Calculated properties

When MgHgS2 (P-4m2, tetragonal) (-2% [001] uniaxial strain) is calculated with RPBE+SOC, the calculated VBM–CBM gap is 1.34 eV.

When NaCl-type ScS (+1% equibiaxial strain in (111)) is calculated with GGA-PBEsol, the calculated VBM–CBM gap is 0.00 eV. Experiment gives unstrained ScS (Fm-3m) a band gap of 0 eV (metallic, no gap).

We ran GW (G₀W₀@PBE) on B1 SrTe and found that its calculated VBM–CBM gap is 2.79 eV. In the lab, it shows a smallest direct gap of 3.6 eV (optical spectroscopy).

When D022 VAl3 (I4/mmm) (-2.4% uniaxial strain along [110], other dimensions held) is calculated with r2SCAN meta-GGA, the calculated VBM–CBM gap is 0.00 eV.

When CuAl5 (P4/mmm, tetragonal) is calculated with revTPSS, the calculated VBM–CBM gap is 0.00 eV.

We ran HSE06+D3(BJ) on antifluorite Mg2Si and found that its calculated VBM–CBM gap is 0.57 eV. In the lab, it shows a band gap of 0.77 eV (antifluorite, 0 K, indirect).

We ran GW (G₀W₀@LDA) on KF (Fm-3m) (+2% biaxial strain in the (001) plane, other dimensions held) and found that its calculated VBM–CBM gap is 9.96 eV. Measurements on unstrained KF (rocksalt, Fm-3m) find a band gap of 10.9 eV (80 K, direct, Γ15(3/2)-Γ1 interband threshold, optical absorption).

We ran DFT-LDA on Zn2SSe (P-4m2, tetragonal) (+3% equibiaxial strain in (001)) and found that its calculated VBM–CBM gap is 1.27 eV.

When full-Heusler ScPd2Sn is calculated with GGA-PBEsol, the calculated VBM–CBM gap is 0.00 eV. In experiments on ScPd2Sn (Fm-3m), the band gap is 0 eV (BiF3 type, a metal, no gap).

When β-cristobalite SiO2 (I-42d, tetragonal) (+2.25% equibiaxial strain in (001)) is calculated with HSE06@PBE, the calculated VBM–CBM gap is 7.58 eV. Experimentally, unstrained SiO2 (hexagonal, P3121) has a band gap of 8.9 eV (direct).

When rosiaite-type PbSb2O6 is calculated with HSE03, the calculated VBM–CBM gap is 2.91 eV. In the lab, it shows a band gap of 3.54 eV (powder, UV-vis diffuse reflectance).

We ran GW (G₀W₀@PBEsol) on Li2ZrN2 (P-3m1, trigonal) (-0.8% equibiaxial strain in (0001)) and found that its calculated VBM–CBM gap is 2.57 eV.

We ran HSE06@PBE on minrecordite CaZnC2O6 and found that its calculated VBM–CBM gap is 6.21 eV.

When β-brass (CuZn) (Pm-3m) (+1% biaxial strain in the (111) plane) is calculated with GGA-PBEsol, the calculated VBM–CBM gap is 0.00 eV. When unstrained CuZn (Pm-3m) is measured, the band gap is 0 eV (metallic, no gap).

We ran r2SCAN meta-GGA on wurtzite BN (at a pressure of 10 GPa) and found that its calculated VBM–CBM gap is 5.67 eV. In experiments on BN (h-BN, P63/mmc) at ambient pressure, the band gap is 5.97 eV (approximate).

When otavite (CdCO3) is calculated with r2SCAN meta-GGA, the calculated VBM–CBM gap is 3.42 eV.

When rock-salt RbCl (Fm-3m, cubic) is calculated with DFT-LDA, the calculated VBM–CBM gap is 4.84 eV. As measured, it has a band gap of 8.2 eV (rocksalt, 80 K, direct, Γ15(3/2)-Γ1 interband threshold, optical absorption).

When rock-salt BaO (Fm-3m, cubic) is calculated with GGA-PBE, the calculated VBM–CBM gap is 1.95 eV. Experiment gives it a band gap of 3.8 eV (cubic, 300 K).

When ZrGeC2 (P3m1, trigonal) is calculated with GGA-PBEsol, the calculated VBM–CBM gap is 1.14 eV.

When MgCdS2 (P3m1, trigonal) (+1.5% [0001] uniaxial strain) is calculated with PBE0@PBE, the calculated VBM–CBM gap is 3.64 eV.

When AlSb is calculated with PBEsol+D3(BJ), the calculated VBM–CBM gap is 1.10 eV. As measured, it has a band gap of 1.63 eV (300 K, bulk).

When SrGaSiH (P3m1) is calculated with HSE06 hybrid DFT, the calculated VBM–CBM gap is 0.82 eV.

We ran HSE06 hybrid DFT on gamma-AgI and found that its calculated VBM–CBM gap is 2.48 eV. Measurements on it find a band gap of 2.8 eV (zincblende).

When Ba2InVO6 (Fm-3m, cubic) is calculated with HSEsol, the calculated VBM–CBM gap is 3.06 eV.